DFT results

At the PBE level, low quartz (SiO2) shows a computed band gap of 5.7 eV. As measured, SiO2 (P3121) has a band gap of 9.0 eV (quartz, approximate).

At the HSE06@PBE level, rhombohedral Lu2O3 (space group R-3c) shows a computed band gap of 6.2 eV. Experimentally, Lu2O3 (Ia-3) has a band gap of 5.5 eV.

At the PBE level, a slab model of the (100) surface of ordered Ga0.25Al0.75 (around 13 Å thick, {211} surface in the parent cubic setting, substitutional Si on the outermost Ga sites) shows a computed band gap of 0.0 eV.

At the r2SCAN level, monoclinic SnZrTiKO6 (space group Cm) shows a computed band gap of 0.0 eV.

At the revPBE+D3 level, a two-dimensional crystal of tetradymite-type Sb2SeTe2 (2 layers thick) shows a computed band gap of 0.4 eV. In experiments on bulk Sb2SeTe2 (R-3m), the band gap is 0.34 eV (296 K, optical transmission).

According to PBE, the (11-20) trigonal NiPdCo surface (space group P3m1) (thickness t = 5.3 Å) has a computed band gap of 0.0 eV.

According to LDA, monoclinic H16AsP3F4 (space group Cm) has a computed band gap of 5.6 eV.

At the LDA level, a two-dimensional crystal of trigonal AgScP2S6 (space group P-31c) (thickness 1 layer) shows a computed band gap of 1.9 eV.